monoclinic Sr2ZnAsBi (P2_1/m), neutral zinc-on-bismuth antisite defect (ZnBi), 30-atom simulation cell by HSE06 hybrid DFT (remark: doubtful: a hybrid seldom loses a moment, so this one has probably kept a false state from its start) -> total spin moment per cell 0.000 Bohr magnetons, largest atomic spin magnetic moment 0.000 Bohr magnetons
hexagonal MnIr3 (P-6m2), (11-20) face, 6.7 Å slab by DFT (PBEsol) (remark: doubtful) -> E_surf 3.4 J m⁻²
orthorhombic Sc4Li2Al3Ga (Amm2) by r2SCAN meta-GGA -> electronic density of states near the Fermi level (within about 0.4 eV) 0.695 states/eV per atom, E_mix (ref. Sc2LiGa2 and Sc2LiAl2, both P4/mbm) 1.330 meV per atom
cubic palladium diselenide (PdSe2) (Pa-3), niobium on the palladium site (NbPd), sublattice concentration 1/8 by rev-vdW-DF2 -> electronic density of states near the Fermi level (within about 0.4 eV) 0.614 states/eV per atom
tetragonal Al3B2As5 (I-4m2) by HISS -> calculated minimum direct band gap 1.604 eV
monoclinic CaMg5Se6 (C2/m), (010) face, 5.9 Å slab by HISS+SOC -> calculated minimum direct band gap 1.006 eV
hexagonal La3ZnAl3Si2 (P-62m), (10-10) face, 18.7 Å slab by HISS -> electronic density of states near the Fermi level (within about 0.2 eV) 0.251 states/eV per atom
Heusler HfNi2Al (Fm-3m), (110) face, 4.3 Å slab by PBEsol+DMFT -> calculated band-gap energy 0.0 eV [expt.: bulk HfNi2Al (Fm-3m): band gap = 0 eV (a metal, no gap)]
monoclinic InGa2Al3P6 (C2), (100) face, 11.7 Å slab by DFT (PBEsol) -> E_surf 0.9 J m⁻²
Heusler ScPd2Al (Fm-3m), (110) face, 4.5 Å slab by mBEEF -> electronic density of states near the Fermi level (within about 0.2 eV) 0.571 states/eV per atom
tetragonal CeRuSi3 (I4mm) by r2SCAN+SOC -> electronic density of states near the Fermi level (within about 0.2 eV) 0.813 states/eV per atom
L12 VCo3, zirconium on the vanadium site (Zr_V), sublattice concentration 1/8 by DFT (PBEsol) -> electronic density of states near the Fermi level (within about 0.4 eV) 1.084 states/eV per atom